| compound | symmetry | case | theory | result | measured |
|---|---|---|---|---|---|
| La4OsCI2 | P-3m1 | - | r²SCAN | volume per atom 29.8 Å^3/atom | - |
| ZnBeS2 | P-4m2 | temperature: 300 | Boltzmann equation in r2SCAN+rVV10 | mean κ_lat at room temperature obtained by solving the phonon Boltzmann equation with r2SCAN force constants 29.20 W/(m·K); lattice thermal conductivity along the least conductive direction at room temperature (dispersion-corrected r2SCAN) 21.9 W/(m·K); lattice thermal conductivity anisotropy ratio κ_max/κ_min at room temperature (BTE, r2SCAN) 1.50; r2SCAN Boltzmann-equation mean phonon linewidth relative to frequency at room temperature 0.59 %; proportion of κL due to wave-like phonon tunnelling at room temperature (Boltzmann equation, r2SCAN) 0.26 % | - |
| ZnSc26N27 | Fm-3m | (100) surface | r²SCAN | work function 4.13 eV | - |
| SmAcBe2O5 | C2, No. 5 | - | r²SCAN | high-frequency relative permittivity 4.04; lowest zone-centre optical mode frequency 55 cm⁻¹; wavenumber of the highest vibrational mode at the Brillouin zone center with TO–LO splitting 926 cm⁻¹; mean polar phonon frequency 76 cm⁻¹ | - |
| Te8S | C2 | (110) surface | r2SCAN+rVV10 | specific surface energy 0.22 J m⁻² | - |
| Cs2Cd3GeSe6 | C2/c, No. 15 | temperature: 300 | Boltzmann equation in PET-MAD, on a structure that the potential relaxed and DFT didn't | direction-averaged lattice thermal conductivity at room temperature from the phonon BTE with a machine-learning interatomic potential 0.39 W/(m·K); largest principal value of the lattice thermal conductivity tensor at room temperature (machine learning interatomic potential, phonon BTE) 0.45 W/(m·K); LTC in the most thermally resistive direction at room temperature from the phonon Boltzmann equation with MLIP force constants 0.27 W/(m·K); highest-to-lowest directional ratio of lattice thermal conductivity κl at room temperature obtained by solving the BTE with a machine learning potential (MLP) 1.66; isotopically pure mean κL at room temperature (MLIP, BTE) 0.40 W/(m·K); MLIP-BTE average phonon linewidth normalized by frequency at room temperature 4.83 % | - |
| Ru2TaIn | Fm-3m, No. 225 | - | r2SCAN+rVV10 | K0 249 GPa | - |
| WO3 | P63/mcm | - | r²SCAN | volume per atom 15.0 Å^3/atom | WO3 (P21/c): volume = 13.24 Å³/atom (diffraction) |
| LaTa7O19 | P-6c2, No. 188 | - | r²SCAN | volume per atom 12.5 Å^3/atom | - |
| Sb4As2Te3 | C2, No. 5 | - | r2SCAN+D4 | volume per atom 29.2 Å^3/atom | - |
| LaErSc2O6 | Pmc21, No. 26 | - | r²SCAN | clamped-ion permittivity ε∞ computed with the r2SCAN functional 4.49 | - |
| Ta6Si5 | Ibam, No. 72 | - | r²SCAN | lowest mode Grüneisen parameter among Γ-point phonons above 50 cm⁻¹ 1.13; Gruneisen parameter of the highest-frequency Gamma-point phonon 1.42; pressure coefficient of the highest zone-center phonon frequency 3.18 cm⁻¹ per GPa; maximum phonon frequency ω_max at the Gamma point (no NAC) 482 cm⁻¹; dω/dP of the highest Raman-active mode 3.18 cm⁻¹ per GPa; bulk modulus under hydrostatic pressure 215 GPa | - |
| CuPt-ordered Ga2AsP | R3m | - | strained cells' stresses (r2SCAN) | longitudinal elastic constant supplied to AMSET 150 GPa | - |
| GaNb4N3 | P63/mmc, No. 194 | - | r²SCAN | shear elastic modulus 117 GPa; elastic modulus (E) 304 GPa | - |
| CoNi2Si6 | C2/c | - | PBEsol | ρ 5.01 g/cc; formation energy with respect to competing phases -13 meV/atom; DOS at the Fermi level 0.12 per eV per atom | - |
| Mg6Zn2NiO9 | P-3m1, No. 164 | - | r²SCAN | calculated energy band gap 2.61 eV | - |
| Ta2ReAu3 | P4/mmm | - | r²SCAN | shear elastic modulus 53 GPa; elastic modulus (E) 148 GPa | - |
| ZrCoSn | P-62m, No. 189 | - | r²SCAN | largest atomic magnetic moment 1.33 Bohr magnetons; magnetisation μ0M 0.00 T; Fermi-level spin polarization magnitude 0.00 %; E(lowest non-FM order) − E(FM) -90 meV per magnetic atom | - |
| SrClF5 | P-1, No. 2 | (001) facet | r²SCAN | specific surface energy 0.08 J m⁻² | - |
| CuPd4O5 | Ama2 | temperature: 300 | Boltzmann equation in r2SCAN+U | r2SCAN+U BTE mode-averaged phonon linewidth normalized by frequency at room temperature 0.40 %; coherence fraction κC/κL at room temperature (r2SCAN+U, BTE) 2.00 % | - |
| VSi2 | Fddd, No. 70 | - | r²SCAN | shear elastic modulus 146 GPa; elastic modulus (E) 346 GPa | VSi2 (P6222): shear modulus = 147.9 GPa (single crystal, Hill average of measured single-crystal elastic constants), Young's modulus = 342.6 GPa (single crystal, Hill average of measured single-crystal elastic constants) |
| Mo5C2 | C2/c, No. 15 | - | anisotropic Eliashberg theory in r2SCAN | Tc (anisotropic Eliashberg, r2SCAN) 10.3 K | - |
| CuBe2AlTe4 | I-4 | temperature: 300 | HSE06 | phonon thermal conductivity in the direction of highest conductivity at room temperature from HSE06 Boltzmann transport calculations 18.14 W/(m·K); mean phonon thermal conductivity κph at room temperature for isotopically pure material (Boltzmann transport, HSE06) 18.71 W/(m·K); four-phonon scattering fraction for heat-carrying phonons at room temperature (BTE, HSE06) 9.7 %; mean free path above which phonons carry half of the heat at room temperature (Boltzmann transport, HSE06) 237.1 nm; κ_lat (a axis, 300 K, HSE06 BTE) 18.14 W/(m·K); lattice contribution to the thermal conductivity along b at room temperature (Boltzmann transport, HSE06 hybrid functional) 18.14 W/(m·K) | - |
| AuSiAs | R3m | - | HSE06+D3 | magnetic moment 0.00 μB/atom | - |